formula & space group & case & theory & remark & result & experiment \\
\hline
Mn₃B₄ & Immm & +1% biaxial strain in the (010) plane & SevenNet-0 (machine-learned potential) & - & elastic strain energy 1.627 meV atom⁻¹; avg. in-plane stress (+ = tension) 3.231 GPa & - \\
orthorhombic silver aluminate & - & +1% uniaxial strain along [010] & PET-MAD-S 1.6+D3(BJ) (machine-learned potential) & - & V/N 12.7 Å3/atom & unstrained AgAlO2 (Pna21): volume = 12.73 Å³/atom (diffraction) \\
NbPt₂Se₆ & C2/m & - & r2SCAN+D3(BJ) & - & V/N 22.7 Å3/atom & - \\
V₂Fe & I4/mmm & - & PET-OMat-S (machine-learned potential) & - & V/N 12.3 Å3/atom & - \\
Mn3Pd5 & P4/mmm & no spin & DFT-r2SCAN & - & near-Fermi-level density of states (DOS, window half-width ≈ 0.4 eV) 1.551 states/eV per atom; energy relative to the FM-initialized state 2124 meV per Mn atom & - \\
CaLaAl₄ & F4̄3m & - & DFT (LDA) & - & ΔE_f -0.43 eV per atom & - \\
Mn₂Fe₃Pt₂Ni & Pmm2 & at 3 GPa & PBEsol+DMFT & not the ground state & calculated VBM–CBM gap 0.00 eV & - \\
FeAg3F7 & Cmmm & - & DFT-PBEsol & - & near-Fermi-level density of states (DOS, window half-width ≈ 0.4 eV) 0.540 states/eV per atom; spin polarisation in the vicinity of the Fermi level 36.36 %; largest local magnetic moment (spin contribution) 3.979 μB & - \\